Simulation summary

Q: What does MS0 give for MoGeSi in Cmmm?
A: The volume is 14.1 Å³ per atom.

Task: estimate the PET-MAD-S 1.6 (machine-learned potential) result for Sc3Ga2N5 in C2/m, no. 12.
Answer: volume 10.6 Å³ per atom

Task: estimate the SCAN result for Al5PAsSb3 in Imm2, no. 44 (at 1 GPa).
Answer: volume 25.7 Å³ per atom

Task: estimate the DFT (PBEsol) result for stannite-type ZnCu2SiTe4 ((100) plane strained biaxially by -1.2%).
Answer: volume 25.7 Å³ per atom

Task: estimate the AM05 result for AuCd5 in P-62m.
Answer: volume 19.6 Å³ per atom

Q: What does r²SCAN+D3(BJ) give for Zn2SCl2 in P-3m1?
A: The volume is 19.0 Å³ per atom.

Task: estimate the DFT (PBEsol) result for Au3MnS4 in I-42m, no. 121.
Answer: volume 20.2 Å³ per atom

Task: estimate the r2SCAN meta-GGA result for Au2Be in I4/mmm, no. 139.
Answer: volume 14.3 Å³ per atom

Q: What does r2SCAN meta-GGA give for AlGaInP3 in P3m1, no. 156 ((0001) plane strained biaxially by +0.5%)?
A: The volume is 22.2 Å³ per atom.

Q: What does MACE-MPA-0 (machine-learned potential) give for B2 RuSc in Pm-3m, no. 221?
A: The volume is 16.6 Å³ per atom.
Experimentally, RuSc (Pm-3m) has a volume of 16.43 Å³/atom (diffraction).

Q: What does r2SCAN meta-GGA give for Ti3Si5C8 in P3m1?
A: The volume is 11.4 Å³ per atom.

Q: What does BEEF-vdW give for wurtzite MgSe in P63mc (+1.5% biaxial strain in the (11-20) plane)?
A: The volume is 27.6 Å³ per atom.

Task: estimate the PET-OMAD-S (machine-learned potential) result for Ga2AlP2As in Imm2 (+2% biaxial strain in the (010) plane).
Answer: volume 21.6 Å³ per atom

Task: estimate the DFT (PBEsol) result for hafnium(IV) oxide (HfO2) in P4_2/nmc, no. 137 (+1% uniaxial strain parallel to [110]).
Answer: volume 11.0 Å³ per atom
In experiments on unstrained HfO2 (P21/c), the volume is 11.53 Å³/atom (diffraction).

Task: estimate the HSE06 hybrid DFT result for In4AsP3 in Pm-3m, no. 221 (+2% uniaxial strain parallel to [110]).
Answer: volume 21.3 Å³ per atom

Task: estimate the PET-OMat-S (machine-learned potential) result for BeAg2SiS4 in I-4.
Answer: volume 19.4 Å³ per atom

Q: What does HSE06 hybrid DFT give for CuZrHf2N in P4/mmm, no. 123?
A: The volume is 16.8 Å³ per atom.

Q: What does DFT-LDA give for TiAg in P-6m2 (1 + 1 superlattice)?
A: The volume is 15.8 Å³ per atom.
In experiments on TiAg (P4/mmm), the volume is 17.17 Å³/atom (diffraction).

Q: What does MACE-MPA-0 (machine-learned potential) give for ScGeIO6 in P312?
A: The volume is 13.8 Å³ per atom.

Q: What does r²SCAN+rVV10 give for InRbO2 in R-3m, no. 166 (-1.5% uniaxial strain parallel to [0001])?
A: The volume is 15.3 Å³ per atom.

Q: What does BEEF-vdW give for Ag2HgGeS2Te2 in Fmm2?
A: The volume is 29.7 Å³ per atom.

Q: What does DFT (PBEsol) give for CsF2 in I4/mmm?
A: The volume is 20.5 Å³ per atom.

Task: estimate the MACE-MPA-0 (machine-learned potential) result for ZrNa2Rb2S3Se in P1, no. 1.
Answer: volume 36.1 Å³ per atom

Q: What does rigid-ion Morse (force field) give for CaZnO2 in P4/mmm?
A: The volume is 11.8 Å³ per atom.